DFT (PBE) run on Ti (space group Im-3m) finished: cell volume per atom = 17.3 A^3/atom; vs observed: volume 17.68 Å³/atom (298 K, diffraction)
DFT-LDA run on Fe2Pt3 (space group R-3m), without spin polarization (remark: doubtful) finished: cell volume per atom = 12.9 A^3/atom
SevenNet-l3i5 (machine-learned potential) run on Lu2Si2O7 (space group C2/m), +1% biaxial strain in the (001) plane finished: cell volume per atom = 12.8 A^3/atom; vs observed: unstrained Lu2Si2O7 (C2/m): volume 12.51 Å³/atom (293 K, diffraction)
MACE-MPA-0 (machine-learned potential) run on TaSiAs (space group P4/nmm) finished: cell volume per atom = 16.2 A^3/atom; vs observed: volume 16.03 Å³/atom (diffraction)
PBE+D3(BJ) run on SbTe (space group Fm-3m), relaxed from the rocksalt structure finished: cell volume per atom = 30.3 A^3/atom
PET-OMat-S (machine-learned potential) run on Cd5Zn3SSe7 (space group R3m) finished: cell volume per atom = 27.0 A^3/atom
DFT-LDA run on FeB-type TiSi, +1% (100) biaxial strain finished: cell volume per atom = 14.3 A^3/atom
PET-MAD-S 1.6 (machine-learned potential) run on TiWSi4 (space group F222) finished: cell volume per atom = 13.5 A^3/atom